Calculated properties

rutile nickel difluoride (P4_2/mnm, #136) by rev-vdW-DF2 → V/N 11.2 Å^3/atom [observed: volume 11.11 Å³/atom (diffraction)]
yttrium nickel borocarbide (YNi2B2C) (I4/mmm, #139) by RPBE → G (polycrystalline average) 71.7 GPa, Young's modulus (isotropic average) 189 GPa, Poisson's ratio of a randomly oriented polycrystal 0.317, stiffness matrix element C11 263 GPa, stiffness matrix element C12 126 GPa, stiffness matrix element C13 128 GPa [observed: C11 294 GPa (300 K, ultrasound), C12 143.9 GPa (77 K, ultrasonic phase method), C13 125 GPa (single crystal, 300 K, resonant ultrasound spectroscopy)]